Ga4GeAs2Se in I-42m was studied in PBEsol (remark: without LO-TO splitting), where its highest zone-center phonon equals 284 cm⁻¹.
Within SevenNet-0 (machine-learned potential), Cd6S5Se in P31m is found to have an elastic constant C44 of 11.61 GPa, a Poisson's ratio (Hill average) of 0.376, a longitudinal speed of sound in a polycrystal of 3.796 km/s, a transverse speed of sound in a polycrystal of 1.695 km/s and an elastic Debye temperature of 190.2 K.
Within PBEsol, Cu4Zn2Sn2Se7S in P1 (P = 1.5 GPa) is found to have a volume of 22 Å³ per atom.
Mg2AuAg in Fm-3m was studied in r²SCAN+SOC, where its volume equals 18 Å³ per atom.
Within r2SCAN, K3Al2GaSb3H3 in Cm is found to have a mean distance from Al to its nearest neighbour of 1.657 Å and a mean distance from Ga to its nearest neighbour of 1.633 Å.
Within MACE-MPA-0 (machine-learned potential), ScLaRu2Sn2 in P4mm is found to have a formation energy of -0.5 eV per atom.
CaAl2Si2-type BaCd2As2 in P-3m1 (at 0.5 GPa) was studied in LAK, where its volume equals 29 Å³ per atom.
MgV2S6 in C2/m was studied in MS0, where its calculated smallest direct gap equals 1.129 eV.
TaAg2Cu3 in P4mm was studied in PBEsol, where its bulk modulus equals 156 GPa.
Within r²SCAN+D3(BJ)-ATM, MgP2 in Pna21 is found to have a calculated smallest direct gap of 1.800 eV.
VRu3 in Pmm2 was studied in MACE-MPA-0 (machine-learned potential), where its volume equals 14 Å³ per atom.
Within r2SCAN, Mg2Sb3As in C2 is found to have a formation energy of -0.3 eV per atom.
YPd2Al3 in P6/mmm (in the unit cell of YCu2Al3) was studied in r²SCAN+SOC, where its density of states within about 0.2 eV of the Fermi level equals 0.381 states/eV per atom.
Within r2SCAN, ZnCd2C3N6 in C2/m is found to have a static dielectric constant of 13.
Within PBEsol, TaMo3N4 in P-3m1 is found to have an elastic constant C33 of 798.1 GPa, an elastic constant C44 of 237.9 GPa, a Poisson's ratio (Hill average) of 0.244, a longitudinal speed of sound in a polycrystal of 7.906 km/s, a transverse speed of sound in a polycrystal of 4.598 km/s and an elastic Debye temperature of 704.8 K.
Within SevenNet-l3i5 (machine-learned potential), In2GaAl2As5 in I-4m2 is found to have a formation energy of -0.4 eV per atom.
Within TASK, orthorhombic SiS2 in Ibam (-0.5% uniaxial strain along [100]) is found to have a calculated smallest direct gap of 4.653 eV.
MgVN2 in R-3m was studied in r2SCAN, where its volume equals 9 Å³ per atom.
Within MGGAC, Sn2HfSiO8 in C2/m is found to have a hole mass (harmonic mean over directions) of 1.687 m_e.
LaNi2P2 in I4/mmm was studied in HSEsol, where its calculated band gap equals 0.0 eV. Experiment gives LaNi2P2 (I4/mmm) a band gap of 0 eV (metallic, no gap).
Al3GaN2As2 in Cmm2 was studied in r2SCAN, where its lowest optical phonon at the zone centre (negative if imaginary) equals 115.9 cm⁻¹.
RbAlGeBr6 in P312 was studied in r2SCAN, where its electron effective mass equals 0.71 electron masses.
Within r2SCAN, hexagonal close-packed Al is found to have a lowest optical phonon at the zone centre (negative if imaginary) of 162.7 cm⁻¹.
Ga4AlAs3N2 in C2 (P = 16 GPa) was studied in HISS, where its volume equals 15 Å³ per atom.
Within HISS, LaCuSi in P63/mmc is found to have a volume of 22 Å³ per atom. Experiment gives it a volume of 21.41 Å³/atom (diffraction).
Within r2SCAN, IrSnTe4 in C2/m (+3% uniaxial strain along [001]) is found to have a lattice constant a of 13.24 Å, a lattice constant b of 4.061 Å, a lattice constant c of 7.453 Å, a density of 7.867 g/cm³, a mean distance to the nearest neighbour of 2.735 Å and a shortest distance from Sn to its first shell of neighbours of 2.983 Å.
MgSc2InN in P4/mmm was studied in PBEsol, where its formation energy equals -1.0 eV per atom.
Mg4ZnS5 in R3m was studied in SevenNet-l3i5+D3(BJ) (machine-learned potential), where its elastic constant C44 equals 16.71 GPa, its Poisson's ratio (Hill average) equals 0.357, its longitudinal speed of sound in a polycrystal equals 6.030 km/s, its transverse speed of sound in a polycrystal equals 2.840 km/s and its elastic Debye temperature equals 341.0 K.
Within HSE06, yavapaiite-type BaGeP2O8 is found to have a volume of 13 Å³ per atom. In experiments on it, the volume is 12.95 Å³/atom (293 K, diffraction).
Within HSE06, LiMgBO3 in P-1 is found to have a calculated smallest direct gap of 6.919 eV.
Within LDA, RhAsTe in P213 is found to have a volume of 19 Å³ per atom.
MgZnAl in F-43m was studied in HSE06, where its elastic constant C44 equals 36.14 GPa, its Poisson's ratio (Hill average) equals 0.255, its longitudinal speed of sound in a polycrystal equals 5.489 km/s, its transverse speed of sound in a polycrystal equals 3.146 km/s and its elastic Debye temperature equals 385.4 K.